Calculated properties

Ru6MoSi6 in P6/mmm
functional: DFT-PBEsol
computed E_gap: 0.00 eV

CsCrP2Se7 in C2, under uniaxial strain of +0.5% in the [100] direction
functional: PBE0
maximum local spin moment: 3.155 μ_B

RhFe in Cmmm
functional: DFT (LDA)
unit cell dimension a: 2.713 angstrom
lattice constant b: 4.354 angstrom
cell parameter along the c axis: 4.217 angstrom
crystal density: 10.59 g cm⁻³
average nearest-neighbor distance ⟨dNN⟩: 2.507 angstrom

Cd2VAsO7 in C2/m, C2/m order with 100% unlike pairs
functional: DFT-PBE
directionally averaged hole effective mass (harmonic mean): 1.868 m0

In2GaPAs2 in P3m1, +3% [0001] uniaxial strain, lateral dimensions fixed
functional: DFT-PBE
strain-induced change in total energy: 8.109 meV/atom
uniaxial stress (+ tensile, − compressive): 3.133 GPa

Pd2Si in P63/mmc, 3 GPa
functional: DFT (r2SCAN)
DOS near EF (about ±0.2 eV): 0.416 states/eV per atom

AgCu3Ni2Sn2 in Amm2, 4 GPa
functional: MACE-MPA-0 (machine-learned potential)
atomic volume: 14.2 A^3/atom

K2PbSnI6 in P4/mmm
functional: DFT-PBE
computed E_gap: 0.82 eV

HfMoN2 in Pmm2, on the lattice of WMoN2
functional: DFT-PBE
computed E_gap: 0.00 eV

15R-SiC in R3m
functional: DFT-PBEsol
ΔEf: -0.27 eV/atom
experiment: formation enthalpy -65.6 kJ/mol, or -0.34 eV/atom (15R, 298 K)

TaRuRhCo in Pmmm, under uniaxial strain of +1.5% in the [010] direction
functional: PET-OMat-S (machine-learned potential)
strain-induced change in total energy: 1.785 meV/atom
uniaxial stress (+ tensile, − compressive): 2.795 GPa

rock salt BN
functional: rVV10
atomic volume: 5.5 A^3/atom
experiment: BN (F-43m): volume 5.91 Å³/atom (diffraction)